First-principles data

HSE06@PBE gives ordered Cd0.5Zn0.5S (P3m1) a calculated band gap of 2.45 eV.

revTPSS gives La2FeAlO6 (P4/mmm) (at 12 GPa) a calculated band gap of 0.00 eV.

GW (G0W0@PBE) predicts that Sc2GaAlO6 (R3) has a calculated band gap of 6.72 eV.

HSE06@PBE gives ilmenite-type NaNbO3 (R-3) (+2% uniaxial strain along [11-20], other dimensions held) a calculated band gap of 5.93 eV. In the lab, unstrained NaNbO3 (Pbcm) shows a band gap of 3.4 eV (approximate typical value).

GGA-PBE gives ordered Mg0.75Zn0.25O (P4/mmm) (at 5 GPa) a calculated band gap of 2.69 eV.

HSE06@PBE predicts that Ca2AsCl (P3m1) (biaxial ε∥ = -1.5%, (0001) plane) has a calculated band gap of 2.26 eV.

LDA gives rutile TaO2 (P42/mnm) a calculated band gap of 0.00 eV. In experiments on TaO2 (P42/mnm), the band gap is 0.3 eV (film, spectroscopic ellipsometry).

PBE+D3(BJ) predicts that AuGaTe2 (P4/nmm) has a calculated band gap of 0.00 eV.

PBE0 predicts that Ag2InAlSe4 (C2) has a calculated band gap of 2.24 eV.

HSE predicts that an isolated sheet of ordered AlSe0.5S0.5 (biaxial strain ε∥ = +0.75%) has a calculated band gap of 2.84 eV.

GW (G0W0@PBE) predicts that ScBi2AlO6 (P-6m2) has a calculated band gap of 1.98 eV.

GW (G0W0@PBE) predicts that NaSbF6 (Fm-3m) has a calculated band gap of 9.95 eV.